According to MACE-MPA-0 (machine-learned potential), tetragonal Nb3Ni4 (I4/mmm, #139) has a volume of 14.1 Å³ per atom.

According to DFT (PBEsol), orthorhombic TiCu3Al8 (C222, #21) (under 3 GPa pressure) has a volume of 15.1 Å³ per atom.

According to DFT (PBEsol), orthorhombic Nb4Cu3Rh (Pmmm, #47) has a volume of 14.7 Å³ per atom.

According to r2SCAN+D3(BJ), ZrNBr (R-3m) has a volume of 18.7 Å³ per atom. Measurements on ZrNBr (Pmmn) find a volume of 21.37 Å³/atom (diffraction).

According to DFT (PBEsol), cubic CuVO3 (Im-3, #204) ((001) in-plane biaxial strain of -1%) has a volume of 9.2 Å³ per atom.

According to DFT (PBEsol), tetragonal ordered In0.5Al0.5P (P-4m2, #115) (under 2 GPa pressure) has a volume of 22.2 Å³ per atom.

At the DFT (PBEsol) level, tetragonal Ba2Cd2AsSbF2 (P4mm, #99) shows a volume of 23.8 Å³ per atom.

According to DFT (PBEsol), Al5P2AsSb2 (Cm) (remark: doubtful: it relaxed to a cell whose proportions differ from the given one's by over 8%) has a volume of 24.1 Å³ per atom.

At the PBE+U level, orthorhombic CsScFe2F10 (Pmma, #51) shows a volume of 14.4 Å³ per atom.

At the Stillinger-Weber (force field) level, monoclinic Hg3Zn3Se4Te2 (Cm, #8) ((100) in-plane biaxial strain of +1.6%) shows a volume of 27.7 Å³ per atom.

According to MACE-MPA-0 (machine-learned potential), V4O9 (Pnma) (+1.5% uniaxial strain along [010]) has a volume of 12.2 Å³ per atom. As measured, unstrained V4O9 (Pnma) has a volume of 11.76 Å³/atom (diffraction).

According to PET-MAD-S 1.6 (machine-learned potential), trigonal Ti3TaZn2C2 (P3m1, #156) has a volume of 13.6 Å³ per atom.

According to PET-OMat-S (machine-learned potential), wolframite InTaO4 ((001) in-plane biaxial strain of -1%) has a volume of 12.4 Å³ per atom. In experiments on unstrained InTaO4 (P2/c), the volume is 11.98 Å³/atom (diffraction).

At the vdW-DF level, monoclinic Pd3Bi2Se2 (C2/m, #12) (-0.75% axial strain in the [001] direction) shows a volume of 24.1 Å³ per atom.

At the HSE06+D3 level, triclinic PdO2F2 (P-1, #2) (under 1 GPa pressure) shows a volume of 12.4 Å³ per atom.

At the r2SCAN meta-GGA level, rhombohedral BaCaSbBr (R-3m, #166) shows a volume of 38.8 Å³ per atom.